Computed values

At the DFT-PBE level, PbSiO₄ [F-43m] (remark: doubtful) shows a polycrystalline transverse sound velocity of 1.363 km/s and a Debye temperature (elastic) of 158.7 K.
According to SevenNet-0 (machine-learned potential), Hf₂N₂O [P-3m1] (remark: doubtful: the cell is unstable against strain in DFT) has an elastic tensor component C11 of 319.1 GPa, an elastic tensor component C12 of 209.2 GPa, an elastic tensor component C13 of 154.5 GPa, an elastic tensor component C33 of 178.4 GPa and an elastic tensor component C44 of 71.81 GPa.
According to PBE+D3(BJ), HfTe₅ [Cmcm] has a volume per atom of 32.1 A^3/atom. When it is measured, the volume is 32.95 Å³/atom (diffraction).
At the DFT-PBEsol level, Al₂GeO₄F₂ [Pnma] shows an electron effective mass of 0.43 m₀.
At the DFT-PBE level, rock-salt TmAs [Fm-3m] shows a computed band gap of 0.00 eV.
At the DFT (r2SCAN) level, LiSrMnF₆ [Cc] shows a maximum local spin moment of 3.740 μ_B.
According to DFT (r2SCAN), HfTi₃Si₄ [Pmmm] has a volume per atom of 15.2 A^3/atom.
At the DFT-PBE level, ZnSnO₃ [R3c] (+1.5% uniaxial strain parallel to [0001]) shows a cell length a of 5.330 Å, a unit cell dimension c of 14.44 Å, a ρ_calc of 6.510 g/cm^3, an average distance from each atom to its closest neighbor of 2.035 Å, a d_min(Zn–first shell) of 2.025 Å and a longest Zn bond length in the first coordination shell of 2.025 Å. Experiment gives unstrained ZnSnO3 (R3c) a = 5.262, c = 14.003 Å (powder).